Formula & Space group & Case & measured & Functional & Remark & Result \\
\hline
Cs$_{2}$NbCl$_{4}$I$_{2}$(100) slab & I4/mmm & thickness t = 7.7 Å & - & r2SCAN+SOC & - & workfunction 4.38 eV \\
Mn$_{2}$ZnAl & P4/mmm & - & - & r²SCAN & - & calculated VBM–CBM gap 0.00 eV \\
CsCl-type PdMg & Pm-3m & - & volume 15.19 Å³/atom (diffraction) & LAK & - & cell volume per atom 16.4 Å^3/atom \\
Au$_{3}$In$_{4}$Sb$_{2}$(010) slab & Immm & thickness t = 4.7 Å & - & GGA-PBEsol & - & specific surface energy 0.55 J/m2 \\
V$_{2}$Pt$_{9}$Ag & P4/mmm & point defect Au$_\text{Pt}$ (site 1 of 4), site fraction 1/18 & - & r²SCAN & - & lattice parameter along the a axis 3.917 angstrom; unit-cell parameter c 11.84 angstrom; average distance from the dopant site to its 12 nearest neighbors 2.848 angstrom; relative change in mean atomic volume 0.706 % \\
CaLaPd$_{2}$As$_{2}$ & P-3m1 & neutral point defect V$_\text{As}$, 24-atom simulation cell & - & r²SCAN & - & average outward displacement of the defect's nearest neighbors -0.847 angstrom; greatest distance moved by any host atom 0.847 angstrom \\
Mg$_{2}$ScWO$_{6}$ & R3 & point defect Sr$_\text{Mg}$ (site 2 of 2), site fraction 1/8 & - & r²SCAN & - & average DOS within approximately ±0.4 eV of the Fermi level 0.540 states/eV per atom \\
YGe & C2/c & neutral point defect Ge$_\text{Y}$, 32-atom simulation cell & - & r²SCAN & - & average outward displacement of the defect's nearest neighbors 0.046 angstrom; greatest distance moved by any host atom 0.380 angstrom \\
Pd$_{12}$Bi$_{11}$AsSb$_{4}$ & P1 & - & - & GGA-PBEsol & - & lattice parameter along the a axis 8.055 angstrom; cell parameter along the b axis 8.131 angstrom; unit-cell parameter c 11.97 angstrom \\
Ti$_{2}$PtNiAl$_{2}$ & P-6m2 & neutral point defect Ti$_\text{Pt}$, 36-atom simulation cell & - & HSEsol & - & average DOS within approximately ±0.4 eV of the Fermi level 0.517 states/eV per atom \\
YPt$_{2}$Pd$_{3}$(0001) slab & R-3m & thickness t = 14.0 Å & - & HSE & - & calculated VBM–CBM gap 0.00 eV \\
Ti6RhCu & Fmmm & Ag substituting for Cu, 1 in 4 & - & r²SCAN & - & lattice parameter along the a axis 6.091 angstrom; cell parameter along the b axis 6.088 angstrom; unit-cell parameter c 13.68 angstrom; average distance from the dopant site to its 8 nearest neighbors 2.739 angstrom; relative change in mean atomic volume 0.994 % \\
Y$_{2}$Cu$_{2}$GeSn(11-20) slab & P3m1 & thickness t = 4.4 Å & - & BEEF-vdW & doubtful: it includes the strain energy of another functional's geometry & specific surface energy 1.23 J/m2 \\
La$_{2}$Ir$_{4}$AsP$_{3}$ & P-4m2 & - & - & HISS & - & average DOS within approximately ±0.4 eV of the Fermi level 0.277 states/eV per atom \\
Ca2Cu4AlGe3 & C222 & Fe substituting for Cu (site 2 of 3), 1 in 12 & - & MACE-MPA-0 (machine-learned potential) & - & energy of substitution 0.13 eV \\
Cu$_{8}$Au & Immm & - & - & GGA-PBEsol & - & cell volume per atom 12.0 Å^3/atom \\
TlBi2Cl7 & P-1 & neutral Cl vacancy (site 5 of 7), 40-atom cell & - & DD-r2SCANH & - & calculated widest gap in the density of states around E$_{F}$ 2.636 eV; calculated highest occupied to lowest unoccupied eigenvalue gap 2.093 eV; net spin magnetic moment per cell 1 Bohr magnetons; largest local magnetic moment (spin contribution) 0.355 Bohr magnetons \\
Cu2CdSnTe4 & I-42m & Ca substituting for Cd, 1 in 4 & - & r²SCAN & - & energy of substitution -1.79 eV \\
Zr$_{4}$TaN$_{4}$ & I4/m & neutral point defect V$_\text{Zr}$, 36-atom simulation cell & - & GGA-PBEsol & - & average DOS within approximately ±0.4 eV of the Fermi level 0.380 states/eV per atom \\
Al$_{2}$BPAs$_{2}$(11-20) slab & P3m1 & thickness t = 7.5 Å & - & vdW-DF & - & valence band maximum below the vacuum level 5.14 eV \\
MgHfZrZn & P4mm & Ta substituting for Hf, 1 in 8 & - & HSE & - & average DOS within approximately ±0.4 eV of the Fermi level 0.582 states/eV per atom \\
HfCoAs(001) slab & Pnma & thickness t = 10.7 Å & - & r²SCAN & - & calculated VBM–CBM gap 0.00 eV \\
BeZnS2 & I-42d & B substituting for Zn, 1 in 8 & - & MS-B86bl & doubtful & net spin magnetic moment per cell 0.333 Bohr magnetons; largest local magnetic moment (spin contribution) 0.076 Bohr magnetons \\
W3S4Te2 & Cm & sheet, 2 layers & - & r2SCAN+D3(BJ) & - & energy of cleavage 0.56 J/m2 \\